Calculated properties

* AgAlS2 (P3m1), -1% uniaxial strain along [11-20]: HSE06 a 3.517 angstrom, lattice parameter c 6.865 angstrom, calculated density 4.523 g/cm^3, average distance from each atom to its closest neighbor 2.404 angstrom, shortest S–neighbor distance in the first coordination shell 2.369 angstrom, largest S–ligand distance in the first coordination shell 2.729 angstrom; vs expt.: unstrained AgAlS2 (chalcopyrite, I-42d): density = 3.94 g/cm³; unstrained AgAlS2 (P3m1): a = 3.5, c = 6.84 Å (diffraction)
* AlIrNbLi (F$\bar{4}$3m): r2SCAN a 6.139 angstrom, calculated density 9.158 g/cm^3, average distance from each atom to its closest neighbor 2.658 angstrom
* In$_4$CuAu$_2$ (C2/m), pressurized to 1 GPa: PBEsol a 12.41 angstrom, lattice constant b 4.302 angstrom, lattice parameter c 5.624 angstrom, calculated density 10.71 g/cm^3, average distance from each atom to its closest neighbor 2.657 angstrom
* Ni$_5$Pu (P6/mmm), (0001) in-plane biaxial strain of +1%: PBEsol a 4.852 angstrom, lattice parameter c 3.871 angstrom, calculated density 11.31 g/cm^3, average distance from each atom to its closest neighbor 2.458 angstrom, shortest Pu–neighbor distance in the first coordination shell 2.801 angstrom, largest Pu–ligand distance in the first coordination shell 3.103 angstrom; vs expt.: unstrained Ni5Pu (CaZn5 type, P6/mmm): a = 4.87, c = 3.97 Å, density = 10.8 g/cm³ (X-ray)
* SnHf$_3$S$_7$Se (P3m1): r2SCAN+D3(BJ) a 3.645 angstrom, lattice parameter c 23.70 angstrom, calculated density 5.830 g/cm^3, average distance from each atom to its closest neighbor 2.553 angstrom
* CH3SiNO (Pnma): r2SCAN+D3(BJ) a 7.825 angstrom, calculated density 1.428 g/cm^3, average distance from each atom to its closest neighbor 1.348 angstrom, shortest N–neighbor distance in the first coordination shell 1.194 angstrom, largest N–ligand distance in the first coordination shell 1.194 angstrom; vs expt.: a = 7.96, b = 6.52, c = 7.1 Å (single crystal, 138 K, single-crystal X-ray diffraction, on the paper's own axes)
* ferroelectric perovskite TiCdO$_3$ (Pna2$_1$): r2SCAN a 5.440 angstrom, lattice constant b 5.321 angstrom, lattice parameter c 7.659 angstrom, calculated density 6.241 g/cm^3, average distance from each atom to its closest neighbor 1.993 angstrom, shortest distance between cadmium and a neighbouring atom 2.260 angstrom; vs expt.: a = 5.417, b = 5.348, c = 7.615 Å (diffraction, on the paper's own axes); TiCdO3 (orthorhombic, Pnma): density = 6.5 g/cm³ (298 K)
* Hf2NbSb (P4/mmm): r2SCAN a 3.632 angstrom, lattice parameter c 6.234 angstrom, calculated density 11.54 g/cm^3, average distance from each atom to its closest neighbor 2.995 angstrom